Calculated properties

2H-PbI2 in P-3m1 by rev-vdW-DF2 → cell volume per atom 42.4 A^3/atom [measured: volume 41.79 Å³/atom (diffraction)]
TiYbN2 in R-3m by r2SCAN → cell volume per atom 11.3 A^3/atom
ThYP2 in Pmmn by r2SCAN → cell volume per atom 24.1 A^3/atom
TaSm3O7 in Ama2 by PBEsol → cell volume per atom 13.9 A^3/atom
SrPtGa6 in P4/mmm by r2SCAN+rVV10 → cell volume per atom 19.1 A^3/atom
Ga6S7 in P3m1 by PBEsol → cell volume per atom 21.5 A^3/atom
RbClF2 in R-3m by r2SCAN+rVV10 → cell volume per atom 24.9 A^3/atom
lanthanum oxysulfide in Amm2 by r2SCAN → cell volume per atom 21.2 A^3/atom [measured: La2O2S (P-3m1): volume 19.70 Å³/atom (diffraction)]
BaTiAs2O8 in C2/m by r2SCAN → cell volume per atom 14.8 A^3/atom
Sn3Li in Pm-3m by r2SCAN → cell volume per atom 24.6 A^3/atom
3R β-indium(III) selenide by r2SCAN+rVV10 → cell volume per atom 25.4 A^3/atom [measured: volume 27.85 Å³/atom (diffraction)]
Nb2Cu3Li3S8 in I213 by r2SCAN → cell volume per atom 23.5 A^3/atom
thallium tungstate in P-3m1 by r2SCAN+rVV10 → cell volume per atom 19.2 A^3/atom
GaBe2Ru in Fm-3m by r2SCAN → cell volume per atom 10.8 A^3/atom
PdNdKO3 in C2/m by r2SCAN → cell volume per atom 15.6 A^3/atom [measured: volume 15.45 Å³/atom (294 K, diffraction)]
Li6KI7 in Cmc21 by r2SCAN+rVV10 → cell volume per atom 34.7 A^3/atom
GaSeI in R3m by HSE06+D3 → cell volume per atom 28.8 A^3/atom
CrAcLaS4 in I4mm by r2SCAN+rVV10 → cell volume per atom 23.0 A^3/atom
BeSr2Sb2 in Ibam by r2SCAN+rVV10 → cell volume per atom 29.7 A^3/atom
Al3ScN4 in Pmn21 by r2SCAN → cell volume per atom 11.3 A^3/atom
ReMgSc2 in Fm-3m by r2SCAN → cell volume per atom 18.9 A^3/atom
Ga3PdSr2 in P-6m2 by PBEsol → cell volume per atom 24.4 A^3/atom
Ca2Tl4Cs3Cl11 in Imm2 by r2SCAN → cell volume per atom 36.1 A^3/atom
NaKRb2O2 in Ibam by r2SCAN+rVV10 → cell volume per atom 19.7 A^3/atom
BeB2C2 in Pbcm by r2SCAN → cell volume per atom 7.8 A^3/atom
SnPtRh in Pnma by r2SCAN → cell volume per atom 16.5 A^3/atom
Ga2Ir3La in P6/mmm by r2SCAN → cell volume per atom 17.7 A^3/atom
CuK2P in Cmcm by r2SCAN → cell volume per atom 26.1 A^3/atom
Zr2SnB2 in Cmmm by r2SCAN → cell volume per atom 15.7 A^3/atom
CuY2 in Pnma by r2SCAN → cell volume per atom 24.8 A^3/atom
CaSn2(BO3)2 in P-3 by r2SCAN → cell volume per atom 15.7 A^3/atom
TaHg4Cl6 in C2/m by r2SCAN+rVV10 → cell volume per atom 26.2 A^3/atom